Simulation summary

PBE+D3(BJ) gives a selenium atom occupying a chlorine lattice site (Se_Cl) (site 6 of 6) in Ir2Cl3Br3 (Pm, monoclinic) (substituted fraction x = 1/12) a calculated maximum gap around the Fermi energy of 0.568 eV and a calculated E$_{gap}$ (HOMO-LUMO) of 0.472 eV. PET-OMat-S (machine-learned potential) predicts that Pd2Ni3 (Immm) has an atomic volume of 12.7 Å3/atom. PBEsol gives a neutral vacant Al site (VAl) (site 4 of 4) in Al$_2$GaN$_3$ (Cm) (36-atom host supercell) (remark: doubtful: two programs disagree under PBEsol) a total magnetization of the cell of 3 μB. PBE gives a neutral vacant As site (VAs) (site 3 of 5) in Al$_3$In$_3$PAs$_5$ (Pmm2) (24-atom host supercell) an average outward displacement of the defect's nearest neighbors of -0.186 Å and a maximum host-atom displacement of 0.807 Å. SevenNet-l3i5+D3(BJ) (machine-learned potential) predicts that a 2D sheet of paraguanajuatite (bismuth selenide) (3-layer) has a cleaving energy of 0.39 J m-2. r2SCAN+rVV10 predicts that the (11$\bar{2}$0) InZr$_2$C MAX phase surface (8.3 Å thick) has a density of states within about 0.2 eV of the Fermi energy of 0.718 states/eV per atom. PBE predicts that the (0001) surface of TiGe (P63/mmc) (12.7 Å film) has a DOS at E$_F$ of 0.404 states/eV per atom. PBE predicts that Si2SnGe (P4/mmm) (remark: doubtful) has a density of states within about 0.2 eV of the Fermi energy of 0.521 states/eV per atom and a Fermi-surface average of v$_F$ of 10.52 10⁵ m/s. PBE predicts that NbHfCN (R3m) has a density of states within about 0.2 eV of the Fermi energy of 0.340 states/eV per atom and a Fermi-surface average of v$_F$ of 6.551 10⁵ m/s. PBE gives a (001) film of Pd (about 14 Å thick, with Rh for the outermost Pd) an electron work function of 5.18 eV. HSEsol gives MnTe (manganese telluride) (P6$_3$/mmc) (remark: not the ground state) a calculated band gap of 0.00 eV. Measurements on it find a band gap of 1.3 eV (roughly, an indirect gap, at liquid-helium temperature, on a bulk sample). LAK predicts that Al3As2Sb (I-4m2) has a calculated band gap of 1.76 eV. r2SCAN predicts that the (10-10) surface of WN (P63mc) (7.6 Å film) has an electron work function of 4.35 eV. When WN (phase not stated) is measured, the work function is 5 eV (capacitor top electrode material). PBE+D3(BJ) predicts that SnTiZr$_2$N$_4$Cl$_4$ (Fmm2) has a ⟨ε$_∞$⟩ of 6.149 and a mean long-wavelength refractive index of 2.480. PBE gives ordered Mg$_{0.5}$Cd$_{0.5}$S (P3m1) an a of 4.122 Å, a c-axis lattice parameter of 6.674 Å, a mass per unit volume of 3.396 g cm⁻³, a mean nearest-neighbour (NN) spacing of 2.494 Å and an average nearest-neighbor distance around S (CN = 4) of 2.518 Å. PBEsol predicts that Sc substituting for Hf (3-fold site) in Hf2S2SeTe (P3m1) (25% Sc) (remark: doubtful: the average over energy may be far from the value at the Fermi level itself, and can even change the other way) has a density of states within about 0.4 eV of the Fermi energy of 0.174 states/eV per atom. PBE predicts that a (100)-oriented surface of AlTaO$_4$ (aluminum tantalate) (C2/m) (5.8 Å thick) has a calculated band gap of 4.43 eV. PBE gives the (100) ordered Hf$_{0.5}$Ti$_{0.5}$O$_2$ surface (I$\bar{4}$m2) (3.9 Å thick) a mean nearest-neighbour (NN) spacing of 1.904 Å, a distance between the top and bottom atomic planes of the slab of 3.262 Å and a minimum nearest-neighbour distance of 1.790 Å. LDA predicts that a Zn dopant on a Li site (ZnLi) in ZrLiSiP (P4/nmm) (1 of 8 replaced) has a substitution energy E$_{sub}$ of 0.84 eV. PBE gives a Cu dopant on a Zn site (CuZn) in ordered Mg$_{0.75}$Zn$_{0.25}$O (C2/m) (1 of 4 replaced) an a of 10.03 Å, a b of 3.033 Å, a c-axis lattice parameter of 5.204 Å, an average nearest-neighbor distance at the 6-coordinate dopant site of 2.165 Å and a relative change in volume per atom of -0.103 %. PBEsol gives a film with its surfaces parallel to the (110) planes of TaC (tantalum carbide) (ca. 9 Å thick, outermost tantalum exchanged for hafnium) a density of states within about 0.2 eV of the Fermi energy of 0.376 states/eV per atom. LDA gives the (0001) hexagonal tungsten disilicide surface (P6$_2$22) (8.9 Å thick) an electron work function of 4.42 eV. When WSi2 (I4/mmm) is measured, the work function is 4.7 eV (300 K). LDA (VWN) predicts that V$_5$B$_2$Si T2 phase has a density of states within about 0.4 eV of the Fermi energy of 0.492 states/eV per atom. MACE-MPA-0 (machine-learned potential) predicts that AlCo$_8$Ta$_3$ (C2/m) has a formation energy from the elements of -0.27 eV per atom.